First-principles data

Sr2TiNbO6 [P4/mmm], on the lattice of Sr2ZrNbO6; RPBE; mean density of states in a window of roughly ±0.2 eV centred on E$_F$ 0.256 states/eV per atom
SnGe3 [Cmcm]; GFN1-xTB (tight binding) (remark: without LO-TO splitting); highest-frequency Γ mode without LO–TO splitting 246 cm^-1
Ga$_5$AlAs$_3$Sb$_3$ [R3, rhombohedral]; PET-OMat-S (machine-learned potential); softest optical mode frequency at q = 0 (negative if unstable) 46.19 cm^-1
Ca$_3$SeTe$_2$ [P$\bar{6}$m2, hexagonal]; PET-OMat-S (machine-learned potential) (remark: without LO-TO splitting); highest-frequency Γ mode without LO–TO splitting 244 cm^-1
rock-salt mercury telluride [Fm$\bar{3}$m, cubic], initially in the B1 phase; MACE-MPA-0 (machine-learned potential); ν (Hill average) 0.360; polycrystalline longitudinal sound velocity 2.623 km s⁻¹; isotropic aggregate V$_S$ 1.228 km s⁻¹; Debye temperature derived from elastic moduli 133.2 K; vs lab value: HgTe (F-43m): Poisson's ratio 0.344 (isotropic average of measured elastic constants), longitudinal speed of sound 2.76 km/s (298 K), Debye temperature 141 K (from elastic constants, from ultrasonic elastic constants)
BiBr3 [P-31m]; DFT (LDA); CBM effective mass 0.46 m_e
manganese selenide (MnSe) [P6$_3$/mmc, hexagonal], +1.5% biaxial (10$\bar{1}$0) strain at constant perpendicular cell length; rSCAN; maximum site-projected spin moment 4.124 μ_B
InGaSe$_2$ [P$\bar{6}$m2, hexagonal]; GW (G0W0@PBE); computed smallest valence-to-conduction band gap at the same k-point 1.233 eV
Hf$_2$CN [R$\bar{3}$m, rhombohedral]; DFT-PBE; volume per atom 12 Å^3/atom
OsGe [P2$_1$3, cubic], (111) plane strained biaxially by -0.8%; DFT-PBEsol; a 4.865 Å; calculated density 15.17 g/cm^3; average distance from each atom to its closest neighbor 2.435 Å; distance from osmium to the closest atom in its first coordination shell 2.430 Å; longest center-to-vertex distance in the Os coordination polyhedron 2.483 Å; out-of-plane strain normal to (111) 0.505 %
MgSnSTe [P4/mmm, tetragonal], at a pressure of 2 GPa; DFT-PBEsol; mean density of states in a window of roughly ±0.2 eV centred on E$_F$ 0.103 states/eV per atom
CrGeTe$_2$ [Pnnm, orthorhombic], +1.6% biaxial (001) strain at constant perpendicular cell length; BLYP; net magnetization 1.0 μB/atom
Ge$_3$SiO$_8$ [C2, monoclinic], +1.6% biaxial (010) strain at constant perpendicular cell length; HSE06@PBE; computed electronic band gap 5.5 eV
K$_2$CdH$_2$Br$_2$ [P4/mmm, tetragonal]; PBE+D3(BJ); volume per atom 25 Å^3/atom
YGaN$_2$ [R$\bar{3}$m, rhombohedral]; LAK; volume per atom 12 Å^3/atom
ZrSi2O6 [C2], +2% uniaxial strain along [100]; HSE06@PBE; computed electronic band gap 6.8 eV